Simulation summary

Within GFN1-xTB (tight binding), ordered Sn₀.₀₆₂₅Ge₀.₅₆₂₅Si₀.₃₇₅ in P3m1, no. 156 (remark: without LO-TO splitting) is found to have a highest optical phonon frequency at Γ of 443 cm⁻¹. PtSi in P2₁3, no. 198 was studied in SevenNet-l3i5 (machine-learned potential) (remark: without LO-TO splitting), where its highest optical phonon frequency at Γ equals 283 cm⁻¹. Within PET-OMAD-S (machine-learned potential), wurtzite InAs (remark: without LO-TO splitting) is found to have a highest optical phonon frequency at Γ of 210 cm⁻¹. Experiment gives InAs (P63mc) a highest zone-centre phonon of 217.2 cm⁻¹ (nanostructure, 78 K, Raman scattering). Tl3NbSe4 in I-43m (on the lattice of Tl3VSe4) was studied in PBE (remark: without LO-TO splitting), where its highest optical phonon frequency at Γ equals 306 cm⁻¹. cubic BaZrO3 in Pm-3m (at 3 GPa) was studied in PBE (remark: without LO-TO splitting), where its highest optical phonon frequency at Γ equals 492 cm⁻¹. Measurements on BaZrO3 (cubic perovskite, Pm-3m) at ambient pressure find a highest zone-centre phonon of 516 cm⁻¹ (single crystal, infrared reflectivity with Kramers-Kronig analysis). Within MACE-MPA-0 (machine-learned potential), Fe₂CuAl in Pmmm, no. 47 (remark: without LO-TO splitting) is found to have a highest optical phonon frequency at Γ of 325 cm⁻¹. 4H-SiC was studied in PBEsol (remark: without LO-TO splitting), where its highest optical phonon frequency at Γ equals 910 cm⁻¹. In the lab, SiC (3C (zinc blende), F-43m) shows a highest zone-centre phonon of 797.5 cm⁻¹ (292 K, FTIR reflectance). GeSi₃C₃Sn in P3m1, no. 156 was studied in GFN1-xTB (tight binding) (remark: without LO-TO splitting), where its highest optical phonon frequency at Γ equals 792 cm⁻¹.